Simulation summary

compound	symmetry	case	theory	remark	result	experiment
V2CrS4Se2	P3m1	+2.25% biaxial strain in the (0001) plane	rev-vdW-DF2	-	strain normal to the (0001) plane -1.392 %	-
antimonselite (antimony triselenide)	-	[001]–[010] shear strain: +4.5%	rev-vdW-DF2	-	mean electron mass 0.38 m_e	unstrained Sb2Se3 (Pnma): electron mass = 2.2 m_e
orthorhombic Pb3O4 (lead(II,IV) oxide)	Pbam	uniaxial strain ε = -0.5% along [100]	DFT (PBEsol)	-	volume 16.5 Å³/atom	unstrained Pb3O4 (P42/mbc): volume = 18.20 Å³/atom (293 K, diffraction)
rhombohedral Ag3CuSe2	R32	-1% biaxial strain parallel to (11-20)	r²SCAN+SOC	doubtful: the gap is so narrow that the bands may be crossed or inverted	computed smallest direct gap 0.416 eV	-